When monoclinic CaBiF5 (space group C2/c) is calculated with PET-MAD-S 1.6+D3(BJ) (machine-learned potential), the cell volume per atom is 13.2 Å3/atom.
We ran PET-OMat-S (machine-learned potential) on scheelite-type yttrium orthovanadate (uniaxial strain ∥ [001]: -1%) and found that its cell volume per atom is 12.1 Å3/atom. In experiments on unstrained YVO4 (I41/amd), the volume is 13.28 Å³/atom (diffraction).